According to MACE-MPA-0+D3(BJ) (machine-learned potential), Rh4As4SeS3 in Cm has a shear sound speed (polycrystalline) of 3.320 km s⁻¹ and a θD^el of 428.3 K.
At the HISS level, CaAu2In in I4/mmm shows a calculated energy gap of 0.0 eV.
According to EAM (force field), β1-Cu3Al in Fm-3m (+2% biaxial strain in the (111) plane, other dimensions held) (remark: without LO-TO splitting) has a top zone-centre optical mode of 254 1/cm.
At the optPBE-vdW level, HfPd3 in Pm-3m shows a minimum optical phonon frequency ω_min at the Γ point (imaginary modes negative) of 103.3 1/cm.
According to rev-vdW-DF2, Sr2V2O7 in C2/m has a volume per atom of 17 Å3/atom. As measured, Sr2V2O7 (P41) has a volume of 14.50 Å³/atom (diffraction).
According to DFT-HSE06, ordered ZnS0.4Te0.6 in Imm2, no. 44 has a calculated smallest direct gap of 1.857 eV.
According to DFT-PBEsol, ordered Cs0.5Rb0.5LiMgO2 in Cm, no. 8 has a me* of 0.39 m₀.
At the MVS level, WMo2 in P-1, no. 2 shows a calculated energy gap of 0.0 eV.
According to DFT-r2SCAN, SrPbSb2O4Cl2 in Amm2 has a me* of 0.62 m₀.
According to DFT-r2SCAN, Bi4O4TeS in Cmmm, no. 65 has an E_form of -1.0 eV atom⁻¹.
At the PET-MAD-S 1.6 (machine-learned potential) level, Sc4BS3 in Cmmm, no. 65 shows a minimum optical phonon frequency ω_min at the Γ point (imaginary modes negative) of 155.8 1/cm.
At the RPA@r2SCAN level, ScTiAl4 in F-43m, no. 216 shows an E_form of -0.4 eV atom⁻¹.
At the DFT (LDA) level, Li3SbSe4 in P-43m, no. 215 shows a volume per atom of 29 Å3/atom.
According to PET-OMat-S (machine-learned potential), TiPdGe in P-62m, no. 189 (-1% strain applied along the [11-20] axis) has a minimum optical phonon frequency ω_min at the Γ point (imaginary modes negative) of 70.08 1/cm.
At the MACE-MPA-0 (machine-learned potential) level, MgYAuGa in F-43m, no. 216 (+1% strain applied along the [110] axis) shows a volume per atom of 21 Å3/atom.
According to r2SCAN+D3(BJ)-ATM, MgLa2HfO6 in R-3, no. 148 has an E_form of -3.7 eV atom⁻¹.